cubic Pt₃Al / DFT-PBEsol / ΔE_f -0.71 eV/atom; vs expt.: Pt3Al (P4/mbm): formation enthalpy -280 kJ/mol, or -0.7255 eV/atom (quoted from the de Boer 1988 and Pretorius 1991 compilations)
B20 nickel monosilicide (001) surface (P2₁3, no. 198), 8.9 Å slab / DFT-r2SCAN / E_surf 0.92 J/m2
SrGe2O5 (P-1), neutral Ge vacancy (site 3 of 3), 48-atom cell / DD-r2SCANH / theoretical energy gap between occupied and unoccupied states 4.062 eV / net spin magnetic moment per cell 2 μB / highest spin moment of any atom 0.789 μB
tetragonal Fe₅Pt₃PdNi (110) surface (P4mm, no. 99), 7.5 Å slab / DFT-r2SCAN / theoretical band gap 0.00 eV
In3Ga3Al2N8 (Pm), neutral In-on-Ga antisite (site 3 of 3), 32-atom cell, from the pure elements / PET-OMat-S (machine-learned potential) / formation energy 1.15 eV
orthorhombic La₂OSe₂ (Cmcm, no. 63) / Hartree-Fock / theoretical band gap 7.00 eV
Pb5Se2Te3 (Immm), (100) surface, 4.4 Å film / DFT-PBEsol (remark: doubtful: the cells may differ in a second way, such as a distortion that only some of them made, so their differences needn't come from the stated change) / ionisation energy 4.52 eV
tetragonal ordered AlP₀.₅Sb₀.₅ (I-42d, no. 122), As(Sb) defect, sublattice concentration 1/16 / DFT-r2SCAN / ΔE_sub -0.69 eV
hexagonal LaNiSb (11-20) surface (P6₃/mmc, no. 194), 8.7 Å slab / r2SCAN+rVV10 / ionisation energy 3.89 eV
rhombohedral InAlSe₃ (R3m, no. 160), freestanding sheet, 2 ML / r2SCAN+D3(BJ) (remark: doubtful) / ionisation energy 6.52 eV
langasite-type Ba₃Ga₃Si₂NbO₁₄, Ge(Si) defect, sublattice concentration 1/4 / DFT-PBEsol / theoretical largest gap near E_F 3.517 eV / theoretical energy gap between occupied and unoccupied states 3.517 eV
tetragonal Ca₂MgRh₂ (100) surface (P4/mbm, no. 127), 6.9 Å slab / DFT-PBEsol / theoretical band gap 0.00 eV
Sr3Al2Sn2 (Immm), (100) surface, 8.9 Å film / DFT-HSE06 / density of states N(E) averaged over approximately E_F ± 0.2 eV 0.488 states/eV per atom
rhombohedral TaV₂N₃ (R32, no. 155) / DFT-PBEsol / ΔE_f -1.33 eV/atom
trigonal ordered MgSe₀.₅Te₀.₅ (P3m1, no. 156) / DFT-HSE06 / ΔE_f -1.21 eV/atom
orthorhombic Zr₄Co (110) surface (Ibam, no. 72), 10.9 Å slab / GAM / vacuum work function 2.97 eV
rhombohedral Cd₄HgSe₂Te₃ (010) surface (R3m, no. 160), 6.7 Å slab / DFT-HSE06 / theoretical band gap 2.03 eV
Sr2PtPd3Si4 (C222), neutral Pd vacancy (4-fold site), 30-atom cell / DFT-HSE06 / density of states N(E) averaged over approximately E_F ± 0.4 eV 0.376 states/eV per atom
tetragonal RhAl₅ (I4/mcm, no. 140) / MS-B86bl / density of states N(E) averaged over approximately E_F ± 0.4 eV 0.311 states/eV per atom
tetragonal Fe₂PtNi (100) surface (I4/mmm, no. 139), 3.6 Å slab / BEEF-vdW (remark: doubtful: it includes the strain energy of another functional's geometry) / E_surf 2.12 J/m2
tetragonal AuAl (110) surface (I4/mcm, no. 140), 12.3 Å slab / DFT-HSE06 (remark: doubtful: it includes the strain energy of another functional's geometry) / E_surf 0.76 J/m2
tetragonal W₂Mo₅ (I4/mmm, no. 139) / EAM (force field) (remark: without LO-TO splitting) / ω_max(Γ) 248 cm^-1
tetragonal ordered PdIn₀.₅Al₀.₅ (P4/mmm, no. 123) / DFT-HSE06 (remark: doubtful) / Fermi velocity averaged over the Fermi surface 10.79 10⁵ m/s
rhombohedral Pt₂AgSn₄ (R-3m, no. 166), neutral Oᵢ defect, 28 atoms/cell / DFT-HSE06 / density of states N(E) averaged over approximately E_F ± 0.4 eV 0.263 states/eV per atom